Computed values

| formula | space group | system | theory | remark | highest Γ-point phonon frequency [cm⁻¹] | experiment |
|---|---|---|---|---|---|---|
| Sb3Al5N7P | P3m1 | - | PET-OMAD-S (machine-learned potential) | without LO-TO splitting | 730 | - |
| C24H12B2N4S4 | P-1 | at 2 GPa | rVV10 | without LO-TO splitting | 3152 | - |
| ferrous niobate | P42/mnm | - | DFT-PBEsol | without LO-TO splitting | 786 | - |
| HfNiSi2 | Pmn21 | - | DFT-PBEsol | without LO-TO splitting | 416 | - |
| rock salt indium monoarsenide | Fm-3m | - | hybrid DFT (HSE06) | without LO-TO splitting | 108 | InAs (F-43m): highest zone-centre phonon = 217 cm⁻¹ (at room temperature, by Raman scattering) |
| Pd2CuSn | P4/mmm | at 6 GPa | optB88-vdW | without LO-TO splitting | 202 | - |
| LaCoSiP | P4/nmm | - | PET-OMat-S (machine-learned potential) | without LO-TO splitting | 446 | - |
| TiMo2Al2 | P4/mbm | - | DFT-PBEsol | without LO-TO splitting | 502 | - |
| Ta3TiCr2Pt2 | I4mm | - | MACE-MPA-0 (machine-learned potential) | without LO-TO splitting | 215 | - |
| CaCu6Si2 | P4/mmm | - | DFT-PBEsol | without LO-TO splitting | 392 | - |
| RbLiAg2Te2 | P-3m1 | - | PET-MAD-S 1.6 (machine-learned potential) | without LO-TO splitting | 188 | - |
| L12 TiAl3 | Pm-3m | - | EAM (force field) | without LO-TO splitting | 390 | - |
| Ca3Ni8In | R3m | - | PET-OMat-S (machine-learned potential) | without LO-TO splitting | 261 | - |
| AgScSeS | R3m | - | PET-OMAD-S (machine-learned potential) | without LO-TO splitting | 276 | - |
| LuSc2InN4 | P2/m | - | DFT-PBEsol | without LO-TO splitting | 610 | - |
| MgCoZn4O6 | P3 | - | SevenNet-l3i5 (machine-learned potential) | without LO-TO splitting | 502 | - |